alpha-Bi₂Te₃ was studied in HSE06 hybrid DFT, where its computed electronic band gap equals 0.9 eV. Experiment gives it a band gap of 0.15 eV (300 K).
Within r²SCAN+U, triclinic Sr₁₅Ni₁₆MoO₄₈ (#1) (remark: the magnetic order is undecided) is found to have a maximum on-site magnetic moment of 1.66 μB, a μ_0M of 0.05 T and a lowest energy among non-FM spin configurations, referenced to FM of 0.0 meV per magnetic atom.
orthorhombic TlCu₂TaS₄ (#40) was studied in r2SCAN meta-GGA (remark: no self-trapped carrier was found), where its hole self-trapping energy equals 0.00 eV.
Within r²SCAN+rVV10, rhombohedral Ca₃SnSe₄ (#166) is found to have a magnetization M of 0.0 μB/atom.
Within r²SCAN+rVV10, the (0 1 0) face of orthorhombic CdTa₂O₆ (#60) is found to have a specific surface energy of 1.3 J m⁻².
tetragonal Sr₂TaO₄ (#139) was studied in r2SCAN meta-GGA, where its bulk modulus K equals 145 GPa.
orthorhombic CaNbO₄ (#74) was studied in HSE06 hybrid DFT, where its cell volume per atom equals 12 Å³/atom.
ilmenite AgSbO₃ was studied in r2SCAN meta-GGA, where its magnetization M equals 0.0 μB/atom.
monoclinic MgPdAu₄ (#12) was studied in r2SCAN meta-GGA, where its magnetization M equals 0.0 μB/atom.
Within r²SCAN+rVV10, rutile HfO₂ is found to have a shear modulus of elasticity of 108 GPa and a Young modulus of 281 GPa. Experiment gives HfO2 (P21/c) a shear modulus of 109.2 GPa (powder, sonic resonance at room temperature) and a Young's modulus of 283.6 GPa (powder, sonic resonance at room temperature).
Within HSE06 hybrid DFT, Cu2MgSnTe4 (I-42m) is found to have a computed electronic band gap of 0.9 eV.
Within r²SCAN+rVV10, ZrGe2O6 (P-31m) is found to have a density of 5.91 g/cc, a decomposition energy (negative if stable) of 40 meV atom⁻¹ and an energy of cohesion of 5.98 eV atom⁻¹.